With DFT-LDA, we obtain for CdSnO₂ (P4mm) (at 3 GPa) (remark: doubtful: the gap is so narrow that the bands may be crossed or inverted) a calculated E_gap of 0.13 eV. With HSE06@PBE, we obtain for Ga₂Al₂Se₃S (P3m1) (at 6 GPa) a calculated smallest direct gap of 2.719 eV. With DFT (PBEsol), we obtain for tetragonal calcium disilicide (on the lattice of LaSi2) a (ρλ)_c of 31.30 10⁻¹⁶ Ω m². Calculations on pyrite-type stannic oxide with PET-OMAD-S (machine-learned potential) yield a K0 of 203 GPa. Measurements on it find a bulk modulus of 246 GPa (powder, multi-anvil X-ray diffraction). Calculations on CoRu (R3̄m) with DFT (PBEsol) (remark: not the ground state) yield an electronic DOS in a window of about ±0.2 eV centered on the Fermi energy of 1.395 states/eV per atom and a Fermi velocity averaged over the Fermi surface of 4.036 10⁵ m/s. With DFT (r2SCAN), we obtain for a nanosheet of yttrium(III) chloride a hole conductivity effective mass (directional harmonic mean) of 2.977 m0. Calculations on Nb₃TiN₄ (P6̄m2) with PET-OMat-S (machine-learned potential) yield a K0 of 298 GPa. Calculations on PbHg₂ZnTe₄ (Aem2) with DFT (PBEsol) yield an E_f of -0.15 eV/atom. Calculations on Ga₃AlSb₄ (Pmm2) with mBJ (remark: doubtful) yield an electron band mass of 0.15 m0. Calculations on In₂GaP₃ (Cm) with PET-OMAD-S (machine-learned potential) yield a mean atomic volume of 23.6 A^3/atom. With DFT (PBE), we obtain for ZrTiMn (Imma) a calculated density of 6.524 g/cm³, a mean nearest-neighbor separation of 2.659 Å, an a-axis length of 5.022 Å, a unit cell dimension b of 5.552 Å, a unit cell dimension c of 7.084 Å and a Ti-site bond length averaged over the 12 nearest neighbours of 2.825 Å. With rev-vdW-DF2, we obtain for NbReS₄ (P6̄m2) an electronic DOS in a window of about ±0.2 eV centered on the Fermi energy of 0.764 states/eV per atom. Calculations on Au₃Ag₃In₂ (P6̄m2) with PET-OMat-S (machine-learned potential) yield a shear modulus (VRH average) of 20.55 GPa, a VRH Young's modulus of 57.23 GPa, a stiffness matrix element C11 of 109.3 GPa, a stiffness matrix element C12 of 78.62 GPa, a stiffness matrix element C13 of 74.32 GPa and a stiffness matrix element C33 of 127.0 GPa. With LAK, we obtain for WIr₃O₈ (R3̄) (remark: doubtful: it includes the strain energy of another functional's geometry) an E_f of -1.28 eV/atom. With DFT-LDA, we obtain for ReBiO₄ (Cmcm) (-3% uniaxial strain along [001], other dimensions held) an electronic DOS in a window of about ±0.4 eV centered on the Fermi energy of 0.225 states/eV per atom, an E_strain of 9.491 meV atom⁻¹ and a uniaxial stress (tension positive) of -7.347 GPa. Calculations on rocksalt thallous iodide with rev-vdW-DF2 yield a shear modulus (VRH average) of 6.74 GPa, a VRH Young's modulus of 17.80 GPa, an energy per atom referenced to the Cmcm structure of -0.40 meV atom⁻¹ and a Voigt-Reuss-Hill Poisson ratio ν_VRH of 0.321. With DFT (PBE), we obtain for ScAlN2 (P3m1) (+3% biaxial strain in the (0001) plane) an E_strain of 13.01 meV atom⁻¹ and an avg. in-plane stress (+ = tension) of 4.973 GPa. With vdW-DF-cx, we obtain for SnGeSeTe (R3m) (+2% uniaxial strain along [0001]) an E_strain of 1.188 meV atom⁻¹ and a uniaxial stress (tension positive) of 0.730 GPa. Calculations on CuBiO3 (R-3c) (at 6 GPa) with DFT (PBEsol) yield an a-axis length of 5.490 Å, a unit cell dimension c of 14.26 Å, a calculated density of 8.579 g/cm³ and a mean nearest-neighbor separation of 1.932 Å. With SevenNet-0 (machine-learned potential), we obtain for Zr₂GeSi₃ (C2) an E_f of -0.58 eV/atom. With DFT (PBE), we obtain for PbZnSSe (P3m1) an electron band mass of 0.42 m0. With DFT (r2SCAN), we obtain for Li₂VCrO₄ (C2/c) a maximum local spin moment of 2.900 Bohr magnetons. Calculations on Pb2ZrTiO6 (P4mm) (-2.4% biaxial strain in the (001) plane) with hybrid DFT (HSE06) yield a calculated E_gap of 2.97 eV. With DFT (PBEsol), we obtain for BaGe (Cmcm) (+1% uniaxial strain along [001]) (remark: doubtful) a Fermi velocity averaged over the Fermi surface of 3.135 10⁵ m/s. With PBE+D3(BJ), we obtain for InNbP₂I₂ (P2/m) a calculated density of 5.601 g/cm³, a mean nearest-neighbor separation of 2.610 Å, an a-axis length of 6.093 Å, a unit cell dimension b of 3.752 Å, a unit cell dimension c of 6.957 Å and a β (conventional cell) of 102.6 deg. With DFT-LDA, we obtain for YSc₂In₂N₅ (Imm2) (-1% biaxial strain in the (001) plane) (remark: doubtful) an εs of 47.4. With optB86b-vdW, we obtain for Li₂IrCd (F4̄3m) a lowest zone-centre optic mode frequency (negative when imaginary) of 138.6 cm^-1. Calculations on NiSi (Pnma) (on the lattice of PtSi) with DFT (PBEsol) yield an electronic DOS in a window of about ±0.4 eV centered on the Fermi energy of 0.383 states/eV per atom. Calculations on InGa₃Se₃S (P3m1) with PET-OMat-S+D3(BJ) (machine-learned potential) yield an E_f of -0.55 eV/atom. With DFT (PBEsol), we obtain for InAlNSb (P3m1) (+1.5% shear strain between [11-20] and [1-100]) an electronic DOS in a window of about ±0.2 eV centered on the Fermi energy of 0.241 states/eV per atom and a stress in shear of 0.143 GPa. Calculations on SnGeSe₂ (P4/mmm) with MACE-MPA-0 (machine-learned potential) yield a mean atomic volume of 25.2 A^3/atom. With vdW-DF-cx, we obtain for MoCo₂Si (Fm3̄m) (on the lattice of CrCo2Si) a total magnetic moment per atom of 0.27 μB per atom.